First-principles data

GLLB-SC gives rocksaline MgMoN2 an electron effective mass m* of 0.58 m₀.
rVV10 gives C10H10Br4 [#14] (at 2 GPa) an average volume per atom of 11.2 Å^3/atom. As measured, C10H10Br4 (P21/c) at ambient pressure has a volume of 12.87 Å³/atom (298 K, diffraction).
rigid-ion Morse (force field) predicts that LiZn2ScO4 [#40] (remark: doubtful: it relaxed to a cell whose proportions differ from the given one's by over 8%) has a GH of 27.01 GPa, a modulus of elasticity (Hill average) of 74.88 GPa, a frequency of the highest optical mode at Γ in the computed cell of 743.5 cm-1, a configurational energy (I-42m ordering taken as zero) of 16.98 meV/atom, a Poisson's ratio (Voigt–Reuss–Hill average) of 0.386 and a polycrystalline longitudinal sound velocity of 5.881 km s⁻¹.
DFT (r2SCAN) gives Ti4CoNi3Si4 [#6] (-3% uniaxial strain along [010]) an a-axis lattice constant of 6.187 angstrom, a unit-cell parameter b of 3.533 angstrom, a length of lattice vector c of 7.024 angstrom, a density ρ of 5.828 g/cc, an average nearest-neighbor distance of 2.362 angstrom and a minimum distance from Ti to its nearest neighbors of 2.551 angstrom.
hybrid DFT (HSE06) gives LaYSiN2O2 [#156] an electron effective mass m* of 0.49 m₀.
r2SCAN+D3(BJ) gives MgHg2ZnO4 [#25] (on the lattice of MgCd2ZnO4) a density of states within about 0.2 eV of the Fermi energy of 0.121 states/eV per atom.
DFT (r2SCAN) predicts that Ni4Cu5 [I4/mmm] has a density of states within about 0.2 eV of the Fermi energy of 0.767 states/eV per atom, a spin polarisation in the vicinity of the Fermi level of -54.55 %, a GH of 71.35 GPa, a modulus of elasticity (Hill average) of 189.5 GPa, an elastic stiffness c11 of 314.9 GPa and an elastic stiffness c12 of 84.10 GPa.
DD-r2SCANH predicts that Cs2NaFeClF5 [#107] has a net spin moment of 0.50 μB per atom.